{"compound": "trigonal MoAlN₂", "space_group": "P3m1", "method": "PET-MAD-S 1.6 (machine-learned potential)", "remark": "without LO-TO splitting", "maximum zone-center phonon frequency (no LO-TO splitting) [1/cm]": 822}
{"compound": "Ti3Pt", "space_group": "Pm-3n", "system": "+4.5% shear strain between [001] and [110]", "method": "DFT (PBEsol)", "remark": "without LO-TO splitting", "maximum zone-center phonon frequency (no LO-TO splitting) [1/cm]": 314}
{"compound": "greenockite (cadmium sulfide)", "system": "-2% uniaxial strain along [0001]", "method": "r2SCAN+D3(BJ)-ATM", "remark": "without LO-TO splitting", "maximum zone-center phonon frequency (no LO-TO splitting) [1/cm]": 302, "expt.": "CdS (F-43m): highest zone-centre phonon 246 cm⁻¹ (film, 4.1 nm, 100 K, in situ resonant Raman)"}
{"compound": "I2Br", "space_group": "C2", "system": "+2% uniaxial strain along [010]", "method": "vdW-DF-C09", "remark": "without LO-TO splitting", "maximum zone-center phonon frequency (no LO-TO splitting) [1/cm]": 171}
{"compound": "tetragonal Co₄PtAl₅", "space_group": "P4/mmm", "system": "+3.38% shear strain between [110] and [001]", "method": "DFT (r2SCAN)", "remark": "without LO-TO splitting", "maximum zone-center phonon frequency (no LO-TO splitting) [1/cm]": 425}
{"compound": "tetragonal Mg₂CuAlSe₄", "space_group": "I4̄2m", "method": "SOGGA", "remark": "without LO-TO splitting", "maximum zone-center phonon frequency (no LO-TO splitting) [1/cm]": 347}
{"compound": "hexagonal PdSn", "space_group": "P6₃/mmc", "method": "SOGGA", "remark": "without LO-TO splitting", "maximum zone-center phonon frequency (no LO-TO splitting) [1/cm]": 229}
{"compound": "cubic Sr₂HfAlO₆", "space_group": "Fm3̄m", "method": "DFT (PBEsol)", "remark": "without LO-TO splitting", "maximum zone-center phonon frequency (no LO-TO splitting) [1/cm]": 802}